Compound & Space group & Case & Functional & Result & experimental value \\
\hline
TiSi$_{6}$C$_{7}$ & R3m, No. 160 & +0.75% biaxial strain in the (0001) plane & PBEsol & length of lattice vector a 3.127 Å; cell length c 53.72 Å; ρ 3.290 g cm⁻³; average nearest-neighbor distance ⟨d$_{NN}$⟩ 1.901 Å; shortest Ti–neighbor distance in the first coordination shell 1.982 Å; distance from titanium to the furthest atom in its first coordination sphere 2.055 Å & - \\
TaTiC$_{2}$ & P4/mmm, No. 123 & +2.4% uniaxial strain along [100] & PBEsol & average volume per atom 10.6 A^3/atom & - \\
Sn2C5Si & R3m & - & SCAN & average volume per atom 12.5 A^3/atom & - \\
stishovite (silica) & - & - & SCAN & calculated electronic band gap 6.48 eV & optical gap 8.75 eV (single crystal, 290 K, optical absorption threshold) \\
Ge$_{9}$Si$_{2}$C$_{5}$ & Pm, No. 6 & at 12 GPa & PBEsol & ρ 5.990 g cm⁻³; average nearest-neighbor distance ⟨d$_{NN}$⟩ 1.923 Å; shortest Ge–neighbor distance in the first coordination shell 1.903 Å; distance from germanium to the furthest atom in its first coordination sphere 2.927 Å; ΔV/V$_{0}$ -18.71 % & - \\
Cd$_{2}$Zn$_{2}$S$_{3}$Te & Pmmm, No. 47 & - & LDA & density of states N(E) averaged over approximately E$_{F}$ ± 0.2 eV 0.168 states/eV per atom & - \\
ReO3-type tungsten(VI) oxide & - & -3% uniaxial strain along [111] & PET-MAD-S 1.6 (machine-learned potential) & average volume per atom 13.6 A^3/atom & unstrained WO3 (P21/c): volume 13.22 Å³/atom (diffraction) \\
VFe2Sn & I4/mmm & - & PBE & length of lattice vector a 4.317 Å; cell length c 5.859 Å; ρ 8.556 g cm⁻³; average nearest-neighbor distance ⟨d$_{NN}$⟩ 2.609 Å; shortest V–neighbor distance in the first coordination shell 2.609 Å; distance from vanadium to the furthest atom in its first coordination sphere 3.053 Å & - \\